Computed values

crystal & space group & case & functional & remark & result & experiment \\
\hline
K2NiF4-type Rb2MgF4 & I4/mmm & - & PET-MAD-S 1.6 (machine-learned potential) & - & volume 16.2 Å³/atom & - \\
SnPt$_{3}$Te$_{8}$ (tin platinum telluride) & C2/m, no. 12 & - & r2SCAN+D3(BJ) & - & DOS within ~0.4 eV of E$_{F}$ 0.329 states/eV per atom & - \\
SrCa$_{3}$Sn$_{2}$O$_{8}$ (strontium calcium tin oxide) & Pm, no. 6 & - & rigid-ion Morse (force field) & - & volume 13.6 Å³/atom & - \\
ZnWF$_{6}$ (zinc tungsten fluoride) & P312, no. 149 & - & MACE-MPA-0 (machine-learned potential) & - & B$_{0}$ 45 GPa & - \\
intermetallic Ti$_{2}$NbCu & Fm$\bar{3}$m, no. 225 & - & HSE06 hybrid DFT & without LO-TO splitting & maximum zone-center phonon frequency (no LO-TO splitting) 233 cm⁻¹ & - \\
MgPb$_{2}$As$_{2}$ (magnesium lead arsenide) & C2/m, no. 12 & - & r2SCAN meta-GGA & - & DOS within ~0.4 eV of E$_{F}$ 0.181 states/eV per atom; highest zone-center phonon frequency of the computed cell 196.4 cm⁻¹ & - \\
Zn$_{3}$S$_{2}$Te & I$\bar{4}$m2, no. 119 & under uniaxial strain of -1% in the [001] direction & PET-OMat-S (machine-learned potential) & - & Tr(κ$_{L}$)/3 at 300 K 8.891 W/m·K; κ$_{lat}$ ⊥ c at 300 K 10.15 W/m·K; direction-averaged lattice contribution to the thermal conductivity at 300 K with every element isotopically pure 9.231 W/m·K & - \\
Na$_{2}$SiSO$_{6}$ & R3, no. 146 & - & ωB97X & - & calculated band gap 11.47 eV & - \\
intermetallic Mg$_{5}$Y & Cmmm, no. 65 & under +2.4% shear between [001] and [100] & HSE06 hybrid DFT & - & lowest ω$_{opt}$(Γ) (< 0 if imaginary) 136.9 cm⁻¹ & - \\
intermetallic LaY$_{2}$In$_{3}$ & P4/mmm, no. 123 & - & r2SCAN meta-GGA & - & elastic stiffness constant C$_{33}$ 74.91 GPa; elastic stiffness constant C$_{44}$ 45.55 GPa; Poisson's ratio (Voigt–Reuss–Hill average) 0.316 & - \\
B20 NiSi & P213 & - & PET-OMat-S (machine-learned potential) & without LO-TO splitting & maximum zone-center phonon frequency (no LO-TO splitting) 368 cm⁻¹ & NiSi (Pnma): highest zone-centre phonon = 398 cm⁻¹ (film, Raman scattering at room temperature) \\
La$_{4}$S$_{2}$TeSeH$_{4}$ & C2/m, no. 12 & -1.5% equibiaxial strain in (010) & r2SCAN+D4 & - & calculated band gap 2.26 eV & - \\
Co$_{2}$AlSi (cobalt aluminum silicide) & Fm$\bar{3}$m, no. 225 & +1.6% equibiaxial strain in (110) & DFT-LDA & - & net magnetic moment μ 0.23 μB per atom & - \\
Na$_{6}$H$_{4}$IBr & C2/m, no. 12 & - & HSE06 hybrid DFT & - & enthalpy of formation -0.59 eV atom⁻¹ & - \\
C15 LaIr$_{2}$ & - & lattice parameters set to NdIr$_{2}$ values & rMS-RPBEl & - & DOS within ~0.2 eV of E$_{F}$ 0.581 states/eV per atom & - \\
delafossite CuAlO2 & R-3m & - & r2SCAN meta-GGA & - & volume 9.9 Å³/atom & volume = 10.04 Å³/atom (diffraction) \\
TaFeCoSi (tantalum iron cobalt silicide) & F$\bar{4}$3m, no. 216 & - & HSE06 hybrid DFT & - & lowest ω$_{opt}$(Γ) (< 0 if imaginary) 203.0 cm⁻¹ & - \\
MgGePAs & I2$_{1}$2$_{1}$2$_{1}$, no. 24 & - & r2SCAN meta-GGA & - & lowest ω$_{opt}$(Γ) (< 0 if imaginary) 94.41 cm⁻¹; ε$_{∞}$ (isotropic average) 9.144; orientationally averaged refractive index in the long-wavelength limit 3.024 & - \\
intermetallic NiPt & R$\bar{3}$m, no. 166 & (10$\bar{1}$0)-plane biaxial strain: +2.25%, cell clamped out of plane & GGA-PBEsol & - & calculated band gap 0.00 eV & unstrained Pt0.5Ni0.5 (alloy, disordered fcc, Fm-3m): band gap = 0 eV (a metal, no gap) \\
Ca$_{4}$N$_{2}$ClI & P$\bar{6}$m2, no. 187 & under uniaxial strain of -3% in the [11$\bar{2}$0] direction & r2SCAN meta-GGA & - & volume 20.5 Å³/atom & - \\
intermetallic FeCo$_{4}$ & I4/m, no. 87 & - & GGA-PBEsol & without LO-TO splitting & maximum zone-center phonon frequency (no LO-TO splitting) 278 cm⁻¹ & - \\
intermetallic Sc$_{3}$RuPt$_{2}$ & C2/m, no. 12 & - & HISS & - & volume 17.0 Å³/atom & - \\
Cr3Si-type Nb$_{3}$Pt & - & - & DFT-LDA & - & calculated band gap 0.00 eV & band gap = 0 eV (A15, a metal, no gap) \\
HfGeS$_{2}$ & R$\bar{3}$m, no. 166 & - & PET-OMat-S (machine-learned potential) & - & B$_{0}$ 56 GPa & - \\
LiTlBr$_{2}$ (lithium thallium bromide) & Cmcm, no. 63 & - & r2SCAN meta-GGA & - & ε$_{∞}$ (isotropic average) 3.747; orientationally averaged refractive index in the long-wavelength limit 1.936 & - \\
AgIn$_{2}$AsS$_{2}$ & I$\bar{4}$m2, no. 119 & under 1 GPa & MACE-MPA-0 (machine-learned potential) & - & volume 26.4 Å³/atom & - \\
intermetallic IrIn$_{2}$ & I4/mcm, no. 140 & - & GGA-PBEsol & - & B$_{0}$ 115 GPa & - \\
Pb$_{3}$TeO$_{4}$I$_{2}$ & Amm2, no. 38 & - & GGA-PBEsol & - & volume 21.9 Å³/atom & - \\
intermetallic Y$_{2}$ZnAl & P4/mmm, no. 123 & - & optB88-vdW & - & DOS within ~0.2 eV of E$_{F}$ 0.632 states/eV per atom; average Fermi velocity 3.308 10⁵ m/s & - \\
InB$_{3}$Sb$_{2}$As$_{2}$ & Amm2, no. 38 & -1.5% equibiaxial strain in (001) & r2SCAN meta-GGA & - & a-axis lattice constant 3.598 Å; unit-cell parameter b 7.644 Å; unit-cell parameter c 11.12 Å; ρ 5.869 g cm⁻³; mean distance to the closest neighbouring atom 2.229 Å; smallest first-neighbour distance of indium 2.488 Å & - \\
AlSb (aluminum antimonide) & F$\bar{4}$3m, no. 216 & +0.75% equibiaxial strain in (110) & GGA-PBEsol & - & volume 29.6 Å³/atom & unstrained AlSb (F-43m): volume = 28.86 Å³/atom (diffraction) \\
GaAlSb$_{2}$ (gallium aluminum antimonide) & R3m, no. 160 & +1.2% equibiaxial strain in (0001) & WC & - & strain energy 2.680 meV/atom; average in-plane stress (σ$_{xx}$ + σ$_{yy}$)/2 (tensile > 0) 1.344 GPa & - \\